DFT results

NiV2 [Fm-3m]; RPBE (remark: without LO-TO splitting); highest Γ-point phonon frequency: 198 1/cm
Li4NaF5 [I4/mmm]; SevenNet-l3i5 (machine-learned potential) (remark: without LO-TO splitting); highest Γ-point phonon frequency: 522 1/cm
HfSSe [P2₁/m], -1.6% uniaxial deformation along [001]; PBE+D3(BJ) (remark: without LO-TO splitting); highest Γ-point phonon frequency: 315 1/cm
B2 TiRu; r2SCAN (remark: without LO-TO splitting); highest Γ-point phonon frequency: 231 1/cm
Sr₂Pd₅Cd₅ [P-6m2]; PBEsol (remark: without LO-TO splitting); highest Γ-point phonon frequency: 244 1/cm
Ca₃AsSb [Pmm2], -1% isotropic strain within the (001) plane; PBE (remark: without LO-TO splitting); highest Γ-point phonon frequency: 235 1/cm
TiSiC₂ [R3m]; SevenNet-l3i5 (machine-learned potential) (remark: without LO-TO splitting); highest Γ-point phonon frequency: 733 1/cm
Ba₂BiTaO₆ [R-3], +0.8% isotropic strain within the (0001) plane; SevenNet-0+D3(BJ) (machine-learned potential) (remark: without LO-TO splitting); highest Γ-point phonon frequency: 748 1/cm
MoSnS₄ [P-3m1]; rev-vdW-DF2 (remark: without LO-TO splitting); highest Γ-point phonon frequency: 375 1/cm
Os [P6₃/mmc], +2.25% biaxial strain in (0001), no Poisson relaxation; PET-OMat-S (machine-learned potential) (remark: without LO-TO splitting); highest Γ-point phonon frequency: 187 1/cm
La₅YO₉ [R3]; MACE-MPA-0 (machine-learned potential) (remark: without LO-TO splitting); highest Γ-point phonon frequency: 488 1/cm
ZrSiO4 [F-43m], -1.5% biaxial strain in the (110) plane; SevenNet-0 (machine-learned potential) (remark: without LO-TO splitting); highest Γ-point phonon frequency: 1057 1/cm [experiment: unstrained ZrSiO4 (zircon, tetragonal, I41/amd): highest zone-centre phonon = 1008 cm⁻¹ (Raman spectroscopy)]
scheelite ThGeO₄, -0.75% isotropic strain within the (001) plane; r2SCAN (remark: without LO-TO splitting); highest Γ-point phonon frequency: 781 1/cm
C40 MoSi₂, +2.4% isotropic strain within the (0001) plane; PBEsol (remark: without LO-TO splitting); highest Γ-point phonon frequency: 418 1/cm [experiment: unstrained MoSi2 (I4/mmm): highest zone-centre phonon = 440 cm⁻¹ (Raman scattering)]
ZrSnO₄ [Cmmm], -1% isotropic strain within the (010) plane; PBEsol (remark: without LO-TO splitting); highest Γ-point phonon frequency: 767 1/cm
MoB₂ [P6₃/mmc]; r2SCAN+rVV10 (remark: without LO-TO splitting); highest Γ-point phonon frequency: 919 1/cm
In2GaAsN4 [I-4]; SevenNet-l3i5 (machine-learned potential) (remark: without LO-TO splitting); highest Γ-point phonon frequency: 561 1/cm
Zr₅SiN₈ [I-4]; PET-OMat-S (machine-learned potential) (remark: without LO-TO splitting); highest Γ-point phonon frequency: 774 1/cm
HfWO₅ [Pm]; PET-OMat-S (machine-learned potential) (remark: without LO-TO splitting); highest Γ-point phonon frequency: 856 1/cm
BeZnSeTe [R3m]; PBEsol (remark: without LO-TO splitting); highest Γ-point phonon frequency: 467 1/cm
In₅B₂P₄As₃ [R3m]; GFN1-xTB (tight binding) (remark: without LO-TO splitting); highest Γ-point phonon frequency: 584 1/cm
trigonal Mg₃Sb₂, -3% biaxial strain in (10-10), no Poisson relaxation; PW91 (remark: without LO-TO splitting); highest Γ-point phonon frequency: 260 1/cm
Hg2Mn3O5 [I4/mmm]; MACE-MPA-0 (machine-learned potential) (remark: without LO-TO splitting); highest Γ-point phonon frequency: 396 1/cm
ZrTiS₂Se₂ [P3m1], -4.5% biaxial strain in (0001), no Poisson relaxation; MACE-MPA-0+D3(BJ) (machine-learned potential) (remark: without LO-TO splitting); highest Γ-point phonon frequency: 354 1/cm